Simulation summary

* Co48Si23C [Pm]: DFT-r2SCAN E_form -0.27 eV/atom
* vanadium(V) oxide (V2O5) [I4/m]: r2SCAN+D4 E_form -2.46 eV/atom [measured: V2O5 (Pmmn): formation enthalpy = -373 kcal/mol (298 K)]
* Pd3B [P6322]: DFT-r2SCAN E_form -0.25 eV/atom
* KBaNbS4 [Pnma]: HSEsol E_form -1.59 eV/atom
* BaPbAl4O2(BO3)4 [P21/m]: DFT-r2SCAN E_form -2.82 eV/atom
* Zr2N2Se [I4/mmm]: DFT-HSE06 E_form -1.61 eV/atom
* SrRuH8 [I4mm]: DFT-r2SCAN E_form -0.29 eV/atom
* Bi4TeI [P-3m1]: r2SCAN+rVV10 E_form -0.18 eV/atom
* Ba3Nb2VO9 [P-3m1]: DFT-r2SCAN E_form -3.14 eV/atom
* RaHfS3 [P63/mmc]: r2SCAN+rVV10 E_form -2.10 eV/atom
* GdBi11Ge12Te36 [P3]: r2SCAN+rVV10 E_form -0.22 eV/atom
* Hf3Sn7O20 [P2/m]: DFT-r2SCAN E_form -2.44 eV/atom
* CaNdScO4 [Pnma]: DFT-r2SCAN E_form -3.59 eV/atom
* Mn3Fe9Si4 [Amm2]: DFT-r2SCAN E_form -0.17 eV/atom
* RbHfTa16Bi2 [P4mm]: DFT-r2SCAN E_form -0.02 eV/atom
* Ir3Si7 [Im-3m]: DFT-r2SCAN E_form -0.47 eV/atom
* CuAu4Sb4P8F47 [P1]: HSE06+D3 E_form -2.23 eV/atom
* GaAlSbAs [I212121]: r2SCAN+rVV10 E_form -0.35 eV/atom
* Gd2S3-type Sc2O3 [Pnma]: DFT-r2SCAN E_form -3.71 eV/atom [measured: Sc2O3 (Ia-3): formation enthalpy = -1908 kJ/mol (298 K, Kubaschewski thermochemical tables)]
* La5Ni3Ga2Si3IF [R3m]: r2SCAN+rVV10 E_form -1.16 eV/atom
* Ag3F2 [P63/mmc]: DFT-r2SCAN E_form -0.97 eV/atom
* Sc6VTe7I7 [R32]: r2SCAN+D4 E_form -1.28 eV/atom
* MgScZr3CN4 [Imm2]: DFT-r2SCAN E_form -1.68 eV/atom
* post-perovskite CaRhO3: DFT-r2SCAN E_form -1.92 eV/atom
* monoclinic tricalcium silicate [Cm]: DFT-r2SCAN E_form -3.26 eV/atom [measured: Ca3SiO5 (phase not stated): formation enthalpy = -688.1 kcal/mol (single crystal, 298 K)]
* Mg3Pt17Ga4 [P422]: DFT-r2SCAN E_form -0.58 eV/atom
* CaBi30TcSe40S8 [P1]: r2SCAN+rVV10 E_form -0.40 eV/atom
* scheelite-type barium molybdate: r2SCANh E_form -2.74 eV/atom [measured: formation enthalpy = -373.8 kcal/mol (298 K)]
* V8MnAl [P4/m]: DFT-r2SCAN E_form -0.09 eV/atom
* Rb2CdZnH2Te2 [P21/m]: r2SCAN+rVV10 E_form -0.60 eV/atom
* La2Ce2TiN5 [Immm]: DFT-PBEsol E_form -1.46 eV/atom
* HgIn4Ge4Si5As6 [Cc]: DFT-r2SCAN E_form -0.09 eV/atom